rock-salt niobium mononitride, on the lattice of HfN
functional: rev-vdW-DF2
remark: without LO-TO splitting
highest optical phonon frequency at Γ: 307 cm^-1

rhombohedral ordered AlAs0.5Sb0.5 (R3m, no. 160)
functional: PBEsol+D3(BJ)
hole effective mass (harmonic mean over directions): 0.170 m₀

monoclinic ordered Ge0.5Si0.5O2 (C2, no. 5)
functional: SevenNet-l3i5 (machine-learned potential)
volume: 16 Å3/atom

tetragonal SrCaHfIrO6 (I-4, no. 82), +0.75% uniaxial strain along [100]
functional: MACE-MPA-0 (machine-learned potential)
volume: 13 Å3/atom

monoclinic ordered SnS1.25Se0.75 (Cm, no. 8), at 4 GPa
functional: HSEsol
theoretical energy gap: 0.9 eV
expt.: SnS1.25Se0.75 (alloy, P-3m1) at ambient pressure: optical gap = 1.71 eV (300 K, piezoreflectance)

orthorhombic Ta2VSi6 (C222, no. 21), -1.5% biaxial strain in the (001) plane
functional: SevenNet-l3i5 (machine-learned potential)
volume: 14 Å3/atom

brookite (titania), +1% biaxial strain in the (001) plane
functional: GFN1-xTB (tight binding)
hole effective mass (harmonic mean over directions): 4.247 m₀
E_strain: 1.664 meV/atom
avg. in-plane stress (+ = tension): 2.683 GPa
expt.: unstrained TiO2 (anatase, I41/amd): hole mass = 0.8 m_e

monoclinic lithium metazirconate (C2/c, no. 15)
functional: PBEsol
remark: without LO-TO splitting
highest optical phonon frequency at Γ: 723 cm^-1

KNa4AuSb2 (R-3m)
functional: SevenNet-0+D3(BJ) (machine-learned potential)
volume: 28 Å3/atom

As2SeS2, 2D sheet
functional: PBE
unit-cell edge length a: 4.649 Å
b lattice parameter: 12.33 Å
⟨dNN⟩: 2.318 Å
thickness t measured between outermost atomic centres: 2.965 Å

monoclinic Pb2SiN2Cl2 (C2/m, no. 12)
functional: rVV10
remark: doubtful: it includes the strain energy of another functional's geometry
ΔHf: -0.5 eV/atom

monoclinic PbGeCSi (Pm, no. 6), +0.5% biaxial strain in the (001) plane
functional: PBEsol
E_strain: 0.321 meV/atom
avg. in-plane stress (+ = tension): 0.508 GPa